Simulation summary

When Bi2Ti2O7 (C2/m) is calculated with SevenNet-0 (machine-learned potential), the mean atomic volume is 15.9 Å^3/atom.

When LaPo (Fm-3m) is calculated with PET-MAD-S 1.6 (machine-learned potential), the mean atomic volume is 35.8 Å^3/atom.

When MnCoCuNi (Pmmm) is calculated with BEEF-vdW (remark: doubtful), the mean atomic volume is 11.9 Å^3/atom.

When BaMg6Au4 (P-6m2) is calculated with r²SCAN, the mean atomic volume is 21.5 Å^3/atom.

We ran EAM (force field) on NiPt3Cu12 (Im-3m) and found that its mean atomic volume is 11.7 Å^3/atom.

We ran DFT-LDA on V3CrPt12 (Im-3m) and found that its mean atomic volume is 14.2 Å^3/atom.

We ran GGA-PBEsol on BaNi3P2 (C2/m) and found that its mean atomic volume is 15.9 Å^3/atom.

We ran GGA-PBEsol on YZrCoNiAl (Pmm2) and found that its mean atomic volume is 16.7 Å^3/atom.

When Al5BN6 (P-62m) is calculated with rVV10, the mean atomic volume is 12.6 Å^3/atom.

When Ta5Au (Cmmm) is calculated with SevenNet-l3i5 (machine-learned potential), the mean atomic volume is 18.3 Å^3/atom.

We ran r²SCAN on Sr2CaP4 (Fdd2) and found that its mean atomic volume is 25.0 Å^3/atom.

When Zr8NbMoGa6 (I-42m) is calculated with r2SCAN+SOC, the mean atomic volume is 19.0 Å^3/atom.

We ran GGA-PBEsol on Tl2Cu2GeTe4 (Fmm2) and found that its mean atomic volume is 26.3 Å^3/atom.

When BaTiAs2O8 (P-3) is calculated with DFT-LDA, the mean atomic volume is 13.7 Å^3/atom.

We ran r²SCAN on LiCa2NSe (C2/m) and found that its mean atomic volume is 18.5 Å^3/atom.

We ran optPBE-vdW on TiWCoPt (Pmmm) and found that its mean atomic volume is 14.4 Å^3/atom.

We ran GGA-PBEsol on Cu2RhSe4 (P2/m) and found that its mean atomic volume is 18.4 Å^3/atom.

We ran GGA-PBEsol on ordered Hf0.125Ti0.875S (P-6m2) and found that its mean atomic volume is 14.6 Å^3/atom.

When HfV6Ge6 (P6/mmm) is calculated with PET-MAD-S 1.6 (machine-learned potential), the mean atomic volume is 15.0 Å^3/atom.

We ran DFT-LDA on CsSbF4 (C2) (remark: doubtful: it relaxed to a cell whose proportions differ from the given one's by over 8%) and found that its mean atomic volume is 19.8 Å^3/atom. When CsSbF4 (Pbam) is measured, the volume is 20.03 Å³/atom (diffraction).

We ran r²SCAN on Mn9Si2Ge (P-3m1) and found that its mean atomic volume is 12.9 Å^3/atom.

We ran HSE on YAgS2 (C2/m) and found that its mean atomic volume is 23.6 Å^3/atom.

When LaAsTe (Pnma) is calculated with MACE-MPA-0 (machine-learned potential), the mean atomic volume is 29.0 Å^3/atom. Experiment gives LaAsTe (Pnma) a volume of 28.05 Å³/atom (153 K, diffraction).

When GaSiGe2C3N (Pm) is calculated with PET-OMAD-S (machine-learned potential), the mean atomic volume is 11.4 Å^3/atom.

We ran SevenNet-0 (machine-learned potential) on Ni7In3 (C2/m) and found that its mean atomic volume is 13.6 Å^3/atom.

We ran r²SCAN on YbNi2P2 (I4/mmm) and found that its mean atomic volume is 13.7 Å^3/atom.

We ran GGA-PBEsol on Zn3SSe2 (Cc) and found that its mean atomic volume is 21.2 Å^3/atom.

We ran r2SCAN+rVV10 on SnHfBr6 (C2/m) and found that its mean atomic volume is 32.5 Å^3/atom.

We ran GGA-PBEsol on Ti8CuNi2Pt (I4/mmm) and found that its mean atomic volume is 14.7 Å^3/atom.

When CdBr2 (C2/m) is calculated with rVV10 (remark: doubtful: it relaxed to a cell whose proportions differ from the given one's by over 8%), the mean atomic volume is 29.5 Å^3/atom.

When Co5InRhNi (Pm) is calculated with GGA-PBEsol, the mean atomic volume is 12.1 Å^3/atom.

We ran MACE-MPA-0 (machine-learned potential) on MnReIr8 (P4/m) and found that its mean atomic volume is 14.3 Å^3/atom.